Zr4CN3 (#166), biaxial ε_∥ = +0.75%, (10-10) plane
functional: PET-OMAD-S (machine-learned potential)
average volume per atom: 12.1 Å³/atom

TiWMoAl (#216)
functional: PET-OMat-S (machine-learned potential)
average volume per atom: 15.7 Å³/atom

ordered InP0.4Sb0.6 (#44), under uniaxial strain of -1% in the [010] direction
functional: PET-MAD-S 1.6 (machine-learned potential)
average volume per atom: 30.8 Å³/atom

AlB5N4P2 (#8)
functional: GFN1-xTB (tight binding)
average volume per atom: 12.2 Å³/atom

PbF2 (#136)
functional: PET-MAD-S 1.6 (machine-learned potential)
average volume per atom: 20.6 Å³/atom
experiment: PbF2 (Fm-3m): volume 17.38 Å³/atom (diffraction)

β-Sn-type InSb
functional: PET-MAD-S 1.6 (machine-learned potential)
average volume per atom: 27.5 Å³/atom
experiment: InSb (F-43m): volume 34.12 Å³/atom (diffraction)

YScN2 (P3m1)
functional: PET-MAD-S 1.6 (machine-learned potential)
average volume per atom: 13.0 Å³/atom

Sb2AlAs3 (#156)
functional: PBE+D3(BJ)
remark: doubtful: it relaxed to a cell whose proportions differ from the given one's by over 8%
average volume per atom: 29.2 Å³/atom

Co3Au3Al2 (#69)
functional: MACE-MPA-0 (machine-learned potential)
average volume per atom: 14.3 Å³/atom

CaCN2 (#166), biaxial ε_∥ = +1%, (0001) plane
functional: PBE
average volume per atom: 15.1 Å³/atom
experiment: unstrained CaCN2 (R-3m): volume 14.54 Å³/atom (diffraction)

MgSiN2 (#187)
functional: PBE
average volume per atom: 10.1 Å³/atom

Fe3Sn (#225)
functional: PET-OMat-S (machine-learned potential)
average volume per atom: 13.6 Å³/atom
experiment: Fe3Sn (P63/mmc): volume 13.98 Å³/atom (diffraction)

Ba2CoSe2O6Cl2 (#58), under uniaxial strain of -0.5% in the [010] direction
functional: PBEsol
average volume per atom: 17.4 Å³/atom
experiment: unstrained Ba2CoSe2O6Cl2 (Pnnm): volume 17.72 Å³/atom (293 K, diffraction)

hexagonal close-packed Ti, biaxial ε_∥ = -1.6%, (0001) plane
functional: vdW-DF-C09
average volume per atom: 16.4 Å³/atom
experiment: unstrained Ti (P63/mmc): volume 17.66 Å³/atom (diffraction)

SnSi3O8 (R3m)
functional: PET-OMat-S (machine-learned potential)
average volume per atom: 19.8 Å³/atom

MgHgS2 (R3m), -1.5% biaxial strain in the (0001) plane
functional: vdW-DF-cx
average volume per atom: 24.3 Å³/atom

δ′-Ti2N
functional: PET-OMAD-S (machine-learned potential)
average volume per atom: 12.3 Å³/atom
experiment: volume 12.58 Å³/atom (diffraction)

GeBi2Sb2Te7 (#164)
functional: rev-vdW-DF2
average volume per atom: 32.6 Å³/atom

ordered Mg0.5Zn0.25Cd0.25O (#115)
functional: PET-OMat-S (machine-learned potential)
average volume per atom: 13.4 Å³/atom

double perovskite Ba2FeWO6 (#225)
functional: PET-OMat-S (machine-learned potential)
average volume per atom: 14.2 Å³/atom
experiment: volume 13.46 Å³/atom (diffraction)

ordered Ba0.5Sr0.5NbO3 (#123), P = 10 GPa
functional: r2SCAN
average volume per atom: 12.8 Å³/atom

ordered GaP0.5As0.5 (#115), biaxial ε_∥ = -0.5%, (100) plane
functional: PW91
average volume per atom: 22.5 Å³/atom

Ba2TiTaO6 (#123)
functional: PBEsol
average volume per atom: 13.1 Å³/atom

Mg2Pb (Fm-3m), +3% uniaxial strain along [001]
functional: PBE
average volume per atom: 27.9 Å³/atom
experiment: unstrained Mg2Pb (Fm-3m): volume 26.62 Å³/atom (diffraction)